When Pb2Sn2HgS5 [Cm] (Cm order with 50% unlike pairs) is calculated with SevenNet-0 (machine-learned potential), the volume is 26.6 Å³ per atom. When RbMgCrCl<sub>6</sub> [P312] (spins ferromagnetic) is calculated with r²SCAN, the volume is 28.1 Å³ per atom. We ran GGA-PBEsol on In<sub>7</sub>GaP<sub>5</sub>Sb<sub>3</sub> [R3m] (+0.75% biaxial strain in the (0001) plane) and found that its volume is 28.2 Å³ per atom. We ran non-SCC DFTB (tight binding) on coesite (SiO2) [C2/c] (+2% biaxial strain in the (100) plane) and found that its volume is 11.3 Å³ per atom. Measurements on unstrained SiO2 (C2/c) find a volume of 11.39 Å³/atom (diffraction). When W<sub>2</sub>MoS<sub>4</sub>Te<sub>2</sub> [Cm] is calculated with rev-vdW-DF2, the volume is 20.4 Å³ per atom. When MnFe [Pmma] is calculated with MEAM (force field), the volume is 12.0 Å³ per atom. We ran CHGNet 0.3.0 (machine-learned potential) on Mn4FeRu3Ni4Ga4 [P-43m] (+1.5% uniaxial strain along [111]) and found that its volume is 12.7 Å³ per atom. When BaBiF<sub>6</sub> [C2/m] is calculated with r²SCAN+D3(BJ), the volume is 16.1 Å³ per atom. When Y<sub>3</sub>ScGeBiSe<sub>2</sub> [Pm] is calculated with GGA-PBEsol, the volume is 24.5 Å³ per atom. We ran r²SCAN on In<sub>2</sub>Al<sub>4</sub>As<sub>3</sub>P<sub>3</sub> [P3m1] (+0.75% biaxial strain in the (0001) plane) and found that its volume is 23.6 Å³ per atom. We ran GGA-PBEsol on InAl<sub>3</sub>As<sub>2</sub>Bi<sub>2</sub> [P3m1] and found that its volume is 28.4 Å³ per atom. We ran MACE-MPA-0 (machine-learned potential) on NbRh<sub>3</sub> [P6<sub>3</sub>/mmc] and found that its volume is 14.8 Å³ per atom. As measured, NbRh3 (Pm-3m) has a volume of 14.34 Å³/atom (diffraction). We ran r²SCAN+D3(BJ)-ATM on C6H8N2O2 [P21/c] and found that its volume is 8.5 Å³ per atom. In the lab, it shows a volume of 9.13 Å³/atom (100 K, diffraction). We ran LDA on AuTlI<sub>4</sub> [C2/m] (at 0.5 GPa) and found that its volume is 35.1 Å³ per atom. We ran Stillinger-Weber (force field) on β-HgS [F-43m] (+1.5% biaxial strain in the (001) plane) and found that its volume is 25.4 Å³ per atom. Measurements on unstrained HgS (F-43m) find a volume of 25.05 Å³/atom (diffraction). We ran HSE on HfZr3SiC2 [Cmcm] and found that its volume is 15.9 Å³ per atom.